DFT results

With CHGNet 0.3.0+D3(BJ) (machine-learned potential), we obtain for C6H6N2O5 [P21/c] a volume per atom of 9.6 Å^3/atom. When it is measured, the volume is 10.14 Å³/atom (150 K, diffraction).

Calculations on As1 Au1 O6 Sr2 [C2/m, monoclinic] (under biaxial strain of -1.5% in the (010) plane) with PBEsol yield a volume per atom of 12.9 Å^3/atom.

With HSE06, we obtain for Co2 Cu1 W1 [I4/mmm, tetragonal] a volume per atom of 11.6 Å^3/atom.

With r2SCAN, we obtain for As1 C1 Nb1 Zr1 [P-3m1, trigonal] (under biaxial strain of +2.4% in the (10-10) plane) a volume per atom of 15.8 Å^3/atom.

With AM05, we obtain for Br1 In1 [Cmcm, orthorhombic] (under biaxial strain of -3% in the (010) plane) a volume per atom of 30.5 Å^3/atom. Experiment gives unstrained Br1 In1 (Cmcm) a volume of 32.67 Å³/atom (diffraction).

With r2SCAN, we obtain for Cl4 F1 K2 Mn1 [P4/mmm, tetragonal] a volume per atom of 25.2 Å^3/atom.

With r2SCAN+D4, we obtain for Cl5 Sb1 [P6_3/mmc, hexagonal] a volume per atom of 31.1 Å^3/atom. When it is measured, the volume is 31.50 Å³/atom (diffraction).

Calculations on Cs2 F7 K1 Ni2 [I4/mmm, tetragonal] with PBE+U yield a volume per atom of 16.7 Å^3/atom.

With PBEsol, we obtain for Ba4 Bi1 Ni1 O8 [Cmmm, orthorhombic] a volume per atom of 15.6 Å^3/atom.

With r2SCAN, we obtain for Pb6 Si1 Sn7 [R3m, rhombohedral] a volume per atom of 36.9 Å^3/atom.

With PBEsol, we obtain for TiW2NiSi4 [Pm] (+1.2% uniaxial strain along [010]) a volume per atom of 13.5 Å^3/atom.

With optPBE-vdW, we obtain for Se5 Te1 Ti2 Zr1 [P3m1, trigonal] a volume per atom of 25.1 Å^3/atom.